We ran optB88-vdW on As2 Ga2 In1 Sb1 (I-4m2) (remark: without LO-TO splitting) and found that its ω_max(Γ) is 234 cm⁻¹. When B2 nickel monoaluminide (Pm-3m) is calculated with GGA-PBEsol (remark: without LO-TO splitting), the ω_max(Γ) is 304 cm⁻¹. When hexagonal lithium phosphide is calculated with GGA-PBEsol (remark: without LO-TO splitting), the ω_max(Γ) is 492 cm⁻¹. We ran PET-OMAD-S (machine-learned potential) on tetragonal rutile stannic oxide (starting from the rutile prototype) (remark: without LO-TO splitting) and found that its ω_max(Γ) is 724 cm⁻¹. As measured, SnO2 (P42/mnm) has a highest zone-centre phonon of 779.2 cm⁻¹ (rutile, powder, Raman). We ran GGA-PBEsol on zinc blende cadmium(II) sulfide (F-43m) (remark: without LO-TO splitting) and found that its ω_max(Γ) is 235 cm⁻¹. Experiment gives CdS (F-43m) a highest zone-centre phonon of 246 cm⁻¹ (film, 4.1 nm, 100 K, in situ resonant Raman). When B1 In1 N2 (P-4m2) is calculated with GGA-PBEsol (remark: without LO-TO splitting), the ω_max(Γ) is 881 cm⁻¹. When Hg2Ge (Fm-3m) is calculated with PET-OMAD-S (machine-learned potential) (remark: without LO-TO splitting), the ω_max(Γ) is 65 cm⁻¹. When CaCd2P2 (P-3m1) is calculated with GGA-PBEsol (remark: without LO-TO splitting), the ω_max(Γ) is 254 cm⁻¹. When zinc blende aluminum arsenide is calculated with GGA-PBEsol (remark: without LO-TO splitting), the ω_max(Γ) is 353 cm⁻¹. In the lab, it shows a highest zone-centre phonon of 363 cm⁻¹ (zinc blende, Raman). We ran GGA-PBEsol on half-Heusler lithium zinc arsenide (F-43m) (external pressure of 4 GPa) (remark: without LO-TO splitting) and found that its ω_max(Γ) is 369 cm⁻¹. When purple plague (AuAl2) (Fm-3m) (ε_biax = +0.8% in the (110) plane) is calculated with PET-OMat-S (machine-learned potential) (remark: without LO-TO splitting), the ω_max(Γ) is 234 cm⁻¹. We ran GGA-PBEsol on AlB2-type scandium diboride (P6/mmm) (external pressure of 5 GPa) (remark: without LO-TO splitting) and found that its ω_max(Γ) is 796 cm⁻¹. When TaNbC2 (P4/mmm) is calculated with GGA-PBEsol (remark: without LO-TO splitting), the ω_max(Γ) is 610 cm⁻¹. When Cu1 P1 Zn1 (F-43m) is calculated with r²SCAN (remark: without LO-TO splitting), the ω_max(Γ) is 208 cm⁻¹. When Al3 As4 Ga1 (P-43m) is calculated with PET-OMAD-S (machine-learned potential) (remark: without LO-TO splitting), the ω_max(Γ) is 362 cm⁻¹. We ran DFT-LDA on anatase TiO2 (I41/amd) (remark: without LO-TO splitting) and found that its ω_max(Γ) is 643 cm⁻¹. Measurements on it find a highest zone-centre phonon of 639 cm⁻¹ (anatase, powder, Raman).